With hybrid DFT (HSE06), we obtain for Cu1 O1 (P42/mmc) (-2.4% uniaxial strain parallel to [100]) a calculated band-gap energy of 0.0 eV. When Au1 Cu1 (alloy, Fm-3m) is measured, the bulk modulus is 163 GPa ((C11+2C12)/3 from measured elastic constants). With PET-OMAD-S (machine-learned potential), we obtain for Au1 Cu1 (Pmmn) a bulk elastic modulus of 155 GPa. Calculations on Cd4ZnS4Se (R3m) with DFT (PBEsol) (remark: doubtful) yield a static dielectric constant of 10. With r2SCAN+rVV10, we obtain for CaGaInS4 (P4/nbm) a calculated band-gap energy of 2.5 eV. With DD-r2SCANH, we obtain for Mg5 O6 Zn1 (P-3m1) a calculated band-gap energy of 7.2 eV. Calculations on LuMoO4Br (P-1) (+1.6% uniaxial strain along [001], other dimensions held) with hybrid DFT (HSE06) yield a wavenumber of the lowest-lying optical phonon at the Brillouin zone centre (negative if imaginary) of 52.91 cm⁻¹. Calculations on C2 N4 Si1 (Pn-3m) (at 4 gigapascals) with r2SCAN+D4 yield an average volume per atom of 20 Å³ per atom. Calculations on Ba1 Cu1 Ga1 Pd1 (R3m) ((0001) in-plane biaxial strain of -1.5%) with DFT (r2SCAN) yield a strain perpendicular to the (0001) plane of 0.975 %. Calculations on ordered In0.5Ga0.5S0.25Te0.75 (P3m1) with HSEsol yield a calculated band-gap energy of 0.6 eV. With r2SCAN+D3(BJ)-ATM+SOC, we obtain for S3 Se3 Sn2 V1 (R3) a density of electronic states g(E) within roughly 0.2 eV on either side of the Fermi level of 0.282 states/eV per atom. With BEEF-vdW, we obtain for Ni2 Si3 (I4/mmm) a formation energy from the elements of -0.1 eV per atom. Calculations on LaYInZn (F-43m) with DFT (r2SCAN) (remark: without LO-TO splitting) yield a maximum zone-center phonon frequency (no LO-TO splitting) of 133 cm⁻¹. With DFT (r2SCAN), we obtain for Ga1 N1 Zr2 (R-3m) (in the Ti2GaN lattice) a density of electronic states g(E) within roughly 0.2 eV on either side of the Fermi level of 0.266 states/eV per atom, a Fermi velocity averaged over the Fermi surface of 6.144 10⁵ m/s, a direction-averaged Drude plasma frequency of 4.852 eV, an intraband plasma frequency ω_p (E ∥ ab) of 4.964 eV, an unscreened plasma frequency along c of 4.620 eV and a bulk resistivity × MFP, directional mean of 14.17 10⁻¹⁶ Ω m². Calculations on Be4Te3O (P-43m) with PET-OMat-S (machine-learned potential) yield a polycrystalline shear wave velocity of 3.204 km s⁻¹ and a Debye temperature from elastic wave velocities of 403.9 K. With SG4, we obtain for ordered Al0.5Ga0.5Se (Cm) a calculated band-gap energy of 1.6 eV. Calculations on Si2 Sn1 (I-4m2) with DFT (PBEsol) yield a bulk elastic modulus of 70 GPa. Calculations on ordered Al0.2Ga0.8P0.8Sb0.2 (R3m) with DFT (PBEsol) (remark: without LO-TO splitting) yield a maximum zone-center phonon frequency (no LO-TO splitting) of 415 cm⁻¹. With PET-OMat-S (machine-learned potential), we obtain for Bi1 Cu1 O4 (Cmmm) ((001) in-plane biaxial strain of -1%) an average volume per atom of 12 Å³ per atom. Calculations on La4 O4 Pb3 Zr1 (I4mm) with MACE-MPA-0 (machine-learned potential) yield a formation energy from the elements of -2.1 eV per atom. Calculations on Ac1 Na1 Sr2 Te4 (P2/m) with DFT (r2SCAN) yield an average volume per atom of 37 Å³ per atom. In the lab, VPO5 (Pnma) shows a volume of 11.87 Å³/atom (diffraction). Calculations on VPO5 (P4/nmm) with PET-OMat-S+D3(BJ) (machine-learned potential) yield an average volume per atom of 12 Å³ per atom. Calculations on C1 Ge3 (R3m) with PET-OMAD-S (machine-learned potential) (remark: without LO-TO splitting) yield a maximum zone-center phonon frequency (no LO-TO splitting) of 612 cm⁻¹. With TASK, we obtain for Au1 Mn1 S2 (R-3m) a net magnetization of 0.9 μB per atom. With DFT (PBEsol), we obtain for Au1 Ca2 Pt1 (Amm2) an average volume per atom of 23 Å³ per atom. Calculations on Ge1 Mo1 Si1 (P3212) (+1.5% (0001) biaxial strain, out-of-plane dimension fixed) with hybrid DFT (HSE06) yield a wavenumber of the lowest-lying optical phonon at the Brillouin zone centre (negative if imaginary) of 152.6 cm⁻¹. With DFT (PBEsol), we obtain for Ni5 Ti1 (Cmmm) (-3% axial strain along [001] at fixed cross-section) a wavenumber of the lowest-lying optical phonon at the Brillouin zone centre (negative if imaginary) of 184.0 cm⁻¹. Calculations on Ag2 Cd1 Cl6 Sr1 (R3) with MS1 yield a formation energy from the elements of -1.3 eV per atom. Calculations on Sr3GeO5 (P-43m) (at 20 GPa) with DFT (PBEsol) yield a wavenumber of the lowest-lying optical phonon at the Brillouin zone centre (negative if imaginary) of -52.80 cm⁻¹. With DFT (r2SCAN), we obtain for Ge4 Ni2 V1 Zr1 (P4mm) (in the ZrTiNi2Ge4 lattice) an average nearest-neighbor distance of 2.534 Å and a ⟨d_NN⟩ (V site, 12-fold coordination) of 2.771 Å. With PET-OMAD-S (machine-learned potential), we obtain for LaRh2B2N (I4/mmm) an average volume per atom of 12 Å³ per atom. Calculations on Tl4H3F (I4/mmm) (on the lattice of K4H3F) with SevenNet-0 (machine-learned potential) yield a wavenumber of the lowest-lying optical phonon at the Brillouin zone centre (negative if imaginary) of -406.6 cm⁻¹. With MACE-MPA-0 (machine-learned potential), we obtain for Ag1 B2 Li1 Se4 (I-4) a G_Hill of 21.80 GPa, an isotropic Young's modulus in the Voigt–Reuss–Hill (VRH) scheme of 58.76 GPa, an elastic stiffness c11 of 99.22 GPa, an elastic stiffness c12 of 51.39 GPa, an elastic stiffness c13 of 55.46 GPa and an elastic stiffness c33 of 67.67 GPa.